DFT (PBEsol) run on RuIn3 (P42/mnm), +2.4% uniaxial strain along [110], other dimensions held finished: softest optical mode frequency at q = 0 (negative if unstable) = 47.87 cm-1
r2SCANh run on alpha-NaFeO2-type SrHfN2 (R-3m) finished: calculated E_gap = 1.16 eV
DFT (PBEsol) run on Na4ZnAs2 (R-3m), -0.8% biaxial strain in the (0001) plane finished: V/N = 26.2 Å³/atom
r2SCAN meta-GGA run on HfTiSi4 (No. 12) finished: avg. NN distance at the Hf site (14 neighbors) = 2.915 Å
DFT (PBEsol) run on Cd4HgS4Te (No. 44), (001)-plane biaxial strain: +2% finished: V/N = 26.8 Å³/atom
PET-OMat-S (machine-learned potential) run on 8H-SiC (No. 186) finished: Tr(κ_L)/3 at room temperature = 312.3 W m-1 K-1, κ_ph(300 K) perpendicular to the c axis = 356.8 W m-1 K-1, c-axis component of the lattice thermal conductivity tensor at room temperature = 223.4 W m-1 K-1, average lattice thermal conductivity of the isotopically pure crystal at room temperature = 350.3 W m-1 K-1; vs lab value: SiC (4H, P63mc): thermal conductivity = 345 W/(m K) (single crystal, along c, 300 K, semi-insulating); SiC (6H, P63mc): thermal conductivity = 490 W/(m K) (single crystal, in the basal plane, 300 K, high purity); SiC (hexagonal (listed as wurtzite), P63mc): thermal conductivity = 4.9 W/(cm K), or 490 W/(m K)
r2SCAN+SOC run on SrPdCu2 (R-3m) finished: ⟨v_F⟩ = 6.724 10⁵ m/s
TM run on WMoTe4 (R3m) (remark: doubtful: it includes the strain energy of another functional's geometry) finished: heat of formation = -0.24 eV per atom
DFT (PBEsol) run on NbRu2Cu (Fm-3m) finished: calculated density = 10.69 g/cc, mean nearest-neighbour distance = 2.625 Å, unit-cell edge length a = 6.063 Å, avg. NN distance at the Cu site (8 neighbors) = 2.625 Å
HSE06 hybrid DFT run on HfPdAuGa (No. 216) finished: density of states within about 0.2 eV of the Fermi energy = 0.298 states/eV per atom, ⟨v_F⟩ = 7.992 10⁵ m/s
vdW-DF-C09 run on MnTe (Cmc21) finished: V/N = 29.5 Å³/atom; vs lab value: MnTe (P63/mmc): volume = 25.08 Å³/atom (diffraction)
HSE06 hybrid DFT run on ScCdGaAl (No. 47) finished: bulk modulus B_0 = 80 GPa